Simulation summary

- tetragonal KN3 (I4/mcm), -2% uniaxial strain along [100]: evGW0@PBEsol calculated minimum vertical band gap 7.569 eV
- GaO6SSb (P312, #149): DFT-PBEsol V/N 10.9 Å^3/atom
- As2Ga3P (I4/mmm, #139): DFT-PBEsol (remark: without LO-TO splitting) highest phonon wavenumber at q = 0 (without LO–TO splitting) 240 cm^-1
- AgMo3 (P2/m, #10): MGGAC density of states within about 0.2 eV of the Fermi energy 0.732 states/eV per atom, mean Fermi speed 4.079 10⁵ m/s
- BeAg2SiS4 (I-4): DFT (r2SCAN) electron effective mass m* 0.26 m_e
- ordered In0.25Ga0.75N (P-4m2, #115): SCAN0 calculated minimum vertical band gap 2.920 eV; vs experimental value: In0.25Ga0.75N (alloy, wurtzite, P63mc): band gap 2.71 eV (film, spectroscopic ellipsometry)
- CsScSe2 (R3m, #160): DSH calculated minimum vertical band gap 3.299 eV
- AuInN2Zr4 (P-6m2, #187): MACE-MPA-0 (machine-learned potential) (remark: without LO-TO splitting) highest phonon wavenumber at q = 0 (without LO–TO splitting) 421 cm^-1